PbZnCl6 [R-3] | PBE (remark: without LO-TO splitting) | highest optical phonon frequency at Γ: 246 cm-1
CoCrO4 [Pnma], +4.5% shear strain between [001] and [100] | revTPSS | maximum local spin moment: 0.623 μ_B
AlTi2N3 [C2/m] | PET-OMat-S (machine-learned potential) | isotropic shear modulus μ (Hill approximation): 170.4 GPa | VRH Young's modulus: 420.0 GPa | polycrystalline Poisson's ratio ν (Hill average): 0.232 | isotropic aggregate VP: 9.991 km s⁻¹ | polycrystalline transverse sound velocity: 5.899 km s⁻¹ | Debye temperature from elastic constants: 924.9 K
Pb2HfTiO6 [Fm-3m], +2.25% biaxial strain in the (001) plane | PBEsol0 (remark: doubtful: the step to a band edge, which was taken from another method's bands, may not hold here) | theoretical bandgap: 4.43 eV
GeSiO4 [P63], at 6 GPa | r²SCAN | theoretical bandgap: 5.27 eV
L12 Co3Nb [Pm-3m], P = 7.5 GPa | PET-OMat-S (machine-learned potential) | volume per atom: 11.7 A^3/atom
SnMgN2 [R3m] | revPBE+D3(BJ) | lowest Γ-point phonon frequency excluding acoustic modes (imaginary reported as negative): 115.5 cm-1
KNaH4N2 [Pm] | HSE06@PBE | theoretical bandgap: 3.18 eV
GaIn3Se3S [P3m1], +2.4% (0001) biaxial strain | PBE+D3(BJ) (remark: without LO-TO splitting) | highest optical phonon frequency at Γ: 259 cm-1
GaCuMnCr [P4mm], P = 12 GPa | PBEsol | net spin moment: 0.00 μ_B/atom
PbMgS2 [P3m1] | PBE+U | harmonic mean of the directional hole effective masses: 0.681 m_e
GeSi2O6 [C222], uniaxial strain ∥ [010]: +0.5% | rigid-ion Morse (force field) | volume per atom: 14.9 A^3/atom
Mn2Na7CsO6 [C2/m] | PBE+U | formation energy from the elements: -1.58 eV/atom
SnSrAu2O4 [P-3m1], +3.6% (10-10) biaxial strain | LDA | lattice constant c: 12.62 angstrom | ρ: 8.239 g/cm^3 | nearest-neighbor distance averaged over all atoms: 2.055 angstrom | shortest Sr–X distance (X in the first shell): 2.425 angstrom | longest Sr–X distance (X = first-shell neighbor): 2.434 angstrom | out-of-plane strain ε⊥ for the (10-10) orientation: -5.424 %
Os2HoGe2 [I4/mmm] | MACE-MPA-0 (machine-learned potential) | isotropic shear modulus μ (Hill approximation): 57.30 GPa | VRH Young's modulus: 152.6 GPa | C11: 217.6 GPa | C12: 90.80 GPa | C13: 131.0 GPa | C33: 226.1 GPa
lonsdaleite Si, -1.5% (0001) biaxial strain | MACE-MPA-0 (machine-learned potential) | volume per atom: 20.0 A^3/atom; vs experiment: unstrained Si (Fd-3m): volume = 20.02 Å³/atom (298 K, diffraction)